Compound  Symmetry  experimental value  Theory  Remark  V/N [A^3/atom]
monoclinic ordered Sc2Ni3Sn1.5Ge0.5  Pm  -  GGA-PBEsol  -  15.9
Pb2Sn2SeS3  Cmmm  -  GGA-PBEsol  -  25.4
orthorhombic ZrTi2Ni4Ge4  Imm2  -  MACE-MPA-0 (machine-learned potential)  -  14.4
trigonal SrLaCu2Sb2  P-3m1  -  MACE-MPA-0 (machine-learned potential)  -  25.6
Fe2PtPd  P4/mmm  -  PET-OMat-S (machine-learned potential)  -  13.0
monoclinic In8N2As4BiSb  Cm  -  r²SCAN  -  26.8
tetragonal BaSiN2  I-42d  BaSiN2 (Cmce): volume 15.09 Å³/atom (150 K, diffraction)  MACE-MPA-0 (machine-learned potential)  -  14.6
triclinic CaSbO4  P-1  -  HSE  -  14.2
tetragonal Ni3Pt5Si8Ge8  I4/mmm  -  MACE-MPA-0 (machine-learned potential)  -  16.6
cubic TaSb  P213  -  r2SCAN+SOC  -  19.9
orthorhombic MgCu3O4  Cmmm  -  GGA-PBEsol  doubtful  9.5
orthorhombic Cd3Se2Te  Imm2  -  HSE  -  31.0
monoclinic ordered Hf0.6Ti0.4SSe  Cm  -  r2SCAN+D3(BJ)  -  22.7
trigonal MgYAu2Zn2  P-3m1  -  r2SCAN+D3(BJ)  -  18.5
monoclinic GeBiTe3  P21/m  -  DFT-LDA  -  29.3
monoclinic ScSb5Se3Te6  Cm  -  MACE-MPA-0+D3(BJ) (machine-learned potential)  -  29.6
DyCo2Si2  I4/mmm  volume 15.10 Å³/atom (diffraction)  r²SCAN  -  14.4
rhombohedral CaCoNi2Ga4  R-3m  -  r²SCAN  -  15.6
orthorhombic ordered Mg0.4Cd0.6S0.8Se0.2  Imm2  -  r²SCAN  -  24.9
rhombohedral Na2ZrTeO6  R-3  -  GGA-PBEsol  -  12.0
monoclinic Ta6FeRu  C2/m  -  optPBE-vdW  -  16.7
hexagonal Lu3NiGa2Ge3  P-62m  -  PET-OMat-S (machine-learned potential)  -  18.7
tetragonal Co2PtNiAl2  P4mm  -  MACE-MPA-0 (machine-learned potential)  -  12.3
monoclinic MnIrSi2  C2/m  -  GGA-PBEsol  -  11.8
chalcopyrite AgGaSe2  I-42d  volume 24.26 Å³/atom (diffraction)  MACE-MPA-0 (machine-learned potential)  -  25.8
orthorhombic BaCu2Si  Pmmn  -  vdW-DF3-opt2  -  20.7
tetragonal Ca2YAg  P4mm  -  GGA-PBEsol  -  30.8
Mo  -  volume 15.57 Å³/atom (diffraction)  AM05  -  15.2
tetragonal HfCo2Ni2Ga3  P-4m2  -  GGA-PBEsol  -  12.5
Pt4Pd3Al  Fmmm  -  r²SCAN  -  14.8
monoclinic YSc2InN4  C2/m  -  GGA-PBEsol  -  12.3
Mn2Fe4GeGa  Amm2  -  SevenNet-0 (machine-learned potential)  -  12.0